Compound	Symmetry	System	measured	Functional	Remark	Result
Mn3Co4	#139	-	-	MEAM (force field)	-	lowest q = 0 optical phonon frequency ν_opt (minus sign if imaginary) 110.4 cm^-1
NbSn2	#181	-	-	LDA	doubtful: it includes the strain energy of another functional's geometry	enthalpy of formation -0.16 eV/atom
Hg6TeS3Se2	-	sheet, +0.8% equibiaxial in-plane strain	-	CHGNet 0.3.0 (machine-learned potential)	-	strain energy per atom 0.328 meV per atom; average in-plane stress (tensile positive) 0.186 N/m
Zr3Fe2Ni	#139	-	-	PBEsol	-	enthalpy of formation -0.27 eV/atom
Rh5Cu2	#71	uniaxial strain ∥ [001]: +1.2%	-	r2SCAN	-	unit-cell edge length a 2.683 angstrom; b-axis lattice constant 3.699 angstrom; unit-cell edge length c 18.68 angstrom; density 11.49 g/cm^3; avg. NN distance rNN 2.643 angstrom; minimum first-shell coordination distance d_min of Rh 2.640 angstrom
Ca2SnO4	#55	biaxially strained by -1.5% in the (010) plane	Ca2SnO4 (orthorhombic Pb2PtO4-type, Pbam): a = 5.75, b = 9.699, c = 3.266 Å (powder XRD, on the paper's own axes)	HSE06	-	unit-cell edge length a 5.660 angstrom; b-axis lattice constant 9.907 angstrom; unit-cell edge length c 3.217 angstrom; density 4.839 g/cm^3; avg. NN distance rNN 2.142 angstrom; minimum first-shell coordination distance d_min of O 2.033 angstrom
Au6InSb	#25	-	-	r2SCAN+SOC	doubtful: it includes the strain energy of another functional's geometry	enthalpy of formation -0.01 eV/atom
Sn3ZrO	#221	-	-	MACE-MPA-0 (machine-learned potential)	-	longitudinal wave velocity of the polycrystalline aggregate 5.060 km/s; vt (polycrystal) 2.282 km/s; Debye characteristic temperature from elastic data 279.0 K
Sr2V3O8	#12	-	-	PBEsol+DMFT	-	largest screened d-shell local moment in the paramagnetic phase 1.004 μB; maximum short-time (τ = 0) d-shell moment 1.563 μB
Al5Ga3Sb4As4	#8	-	-	r2SCAN+D4	-	mh* (harmonic average over directions) 0.224 m0
KLaHf2O6	P4/mmm	-	-	r2SCAN	doubtful	effective mass of electrons 0.62 m0
Ga2AlAs2Bi	#156	lattice fixed to that of Ga2AlAs2Sb	-	r2SCAN	-	bulk elastic modulus 69 GPa
Sr2HfZrF12	C222	-	-	PBEsol	-	mh* (harmonic average over directions) 3.194 m0
CaGa4O7	#15	uniaxial strain ∥ [010]: +0.5%	-	r2SCAN	doubtful	mh* (harmonic average over directions) 1.823 m0
LaCeCu2Sn2	#187	-	-	PBEsol	-	density 7.708 g/cm^3; avg. NN distance rNN 2.808 angstrom; unit-cell edge length a 4.530 angstrom; unit-cell edge length c 15.60 angstrom; mean distance d_avg of the 3 nearest atoms from the Sn site 2.627 angstrom
NaLi2Rh3S6	R-3	+1.6% uniaxial strain along [0001]	-	WC	-	calculated Eg^dir 0.964 eV
NbW5Mo2	#123	-	-	MS-B86bl	-	DOS within ~0.4 eV of EF 0.447 states/eV per atom
Sc6WO12	#148	+2% [1-100] uniaxial strain, lateral dimensions fixed	-	MACE-MPA-0 (machine-learned potential)	-	strain energy per atom 3.618 meV per atom; uniaxial tensile stress (negative in compression) 4.854 GPa
GaB4As3PSb	P1	at 12 GPa	-	r2SCAN	-	mean atomic volume 14.4 Å³/atom
MgGeAl2In2S8	Cm	-	-	HSE06	-	calculated Eg^dir 2.017 eV
Mn13Co2	#12	P = 2.5 GPa	-	MEAM (force field)	-	mean atomic volume 12.0 Å³/atom
VO2	#62	-	VO2 (monoclinic M1, P21/c): band gap 0.6 eV	revTPSS	-	calculated bandgap energy 0.00 eV
CrRhNi2	#22	under biaxial strain of +2.4% in the (001) plane, other dimensions fixed	-	r2SCAN	-	DOS within ~0.4 eV of EF 1.175 states/eV per atom; spin polarisation in the vicinity of the Fermi level -21.53 %; maximum spin magnetic moment on a single atom 2.993 μB; average in-plane stress (tensile positive) 8.637 GPa
TaRu	P4/mmm	at 4 GPa	TaRu (P4/mmm) at ambient pressure: volume 15.79 Å³/atom (diffraction)	BLYP	-	mean atomic volume 16.4 Å³/atom
NpF4	#141	-	-	SevenNet-0 (machine-learned potential)	doubtful: it relaxed to a cell whose proportions differ from the given one's by over 8%	bulk elastic modulus 34 GPa
SnPt2SeS2	C2/m	-	-	PBEsol	-	mean atomic volume 20.0 Å³/atom
NbS3-I	#2	under biaxial strain of +1.6% in the (001) plane, other dimensions fixed	unstrained NbS3 (P-1): band gap 1.0 eV (photoconduction edge)	HSE06+D3	-	calculated bandgap energy 1.23 eV
Sr2ZrO2Te2	#139	-	-	r2SCAN	-	mean atomic volume 23.4 Å³/atom
ZnHfO3	#161	-	-	r2SCAN	-	enthalpy of formation -2.96 eV/atom
ZrSnSSe3	-	sheet	-	r2SCAN	-	enthalpy of formation -0.97 eV/atom
Hg2Cd3S4Se	I-4m2	-	-	MACE-MPA-0 (machine-learned potential)	-	Hill shear modulus 14.44 GPa; VRH-averaged elastic modulus E 39.32 GPa; c11 73.30 GPa; c12 26.59 GPa; c13 42.32 GPa; c33 57.06 GPa
Hf2Ni3CuAl2	#156	-	-	rSCAN	doubtful: it includes the strain energy of another functional's geometry	enthalpy of formation -0.60 eV/atom